Computed values

formula  space group  case  theory  remark  result  expt.
thortveitite-type In2Ge2O7  C2/m  Ag_{In} defect, 1 in 6  r2SCAN+D3(BJ)  -  ΔE_sub 5.94 eV  -
Pb7SnS8  P4/mmm  S_{Pb}^0 defect (site 4 of 4), 32-atom cell, from the pure elements  r2SCAN+rVV10  doubtful: the cell's symmetry or starting geometry may have kept it from a lower structure  formation enthalpy 4.00 eV  -
La3Pt2CuIn3  P-62m  -  SevenNet-l3i5 (machine-learned potential)  without LO-TO splitting  top zone-centre optical mode 134 1/cm  -
MgLaAu2Zn2  P-3m1  (11-20) surface, 6.7 Å film  vdW-DF3-opt1  doubtful: it includes the strain energy of another functional's geometry  surface energy per unit area 1.18 J m⁻²  -
CuIn4MnSe8  R3m  V_{In}^0 defect (6-fold site), 28-atom cell  HSE12s  -  total spin magnetic moment of the cell 5 Bohr magnetons; highest spin moment of any atom 4.199 Bohr magnetons  -
(100) V3Ru4Ni surface  I4/mmm  4.2 Å film  r2SCAN+rVV10  -  density of states within about 0.2 eV of the Fermi energy 1.328 states/eV per atom  -
Mg2LaCd3  Amm2  -  r2SCAN  -  density of states within about 0.4 eV of the Fermi energy 0.545 states/eV per atom  -
Cu4Cd2Si2Te7Se  P1  -  r2SCAN  -  average bond length from Se to its 4 closest atoms 2.503 Å  -
ScHf2N3  P-3m1  Bi_{Hf} defect, 1 in 8  SOGGA  -  density of states within about 0.4 eV of the Fermi energy 0.253 states/eV per atom  -
B-Ta2O5  -  Ir_{Ta} defect, 1 in 8  HSE06  -  ΔE_sub 9.01 eV  -
Sr2MnGe2O7  P-421m  N_{O} defect (site 2 of 3), 1 in 28  r2SCAN  -  ΔE_sub 4.67 eV  -
(100) SrCu2SiS4 surface  I-42m  9.2 Å film  HSE03  -  calculated minimum direct band gap 2.312 eV  bulk SrCu2SiS4 (P31): smallest direct gap = 3.4 eV (powder, diffuse reflectance)
Pd8PtTe6  Pm  middle pair  HSE06  doubtful: it includes the strain energy of another functional's geometry  energy of the pair relative to the two isolated defects -0.005 eV  -
Mg2ScCu  I4/mmm  (100) surface, 11.1 Å film  vdW-DF3-opt2  doubtful  density of states within about 0.2 eV of the Fermi energy 0.709 states/eV per atom  -
Cd2SnGeAs4  I-4  (100) surface, 9.0 Å film  HSE06  -  VBM depth below vacuum 5.06 eV  -
CdI2-type SnSe2  -  Ge_{Se} defect, 1 in 18  r2SCAN+rVV10  doubtful  ΔE_sub 2.64 eV  -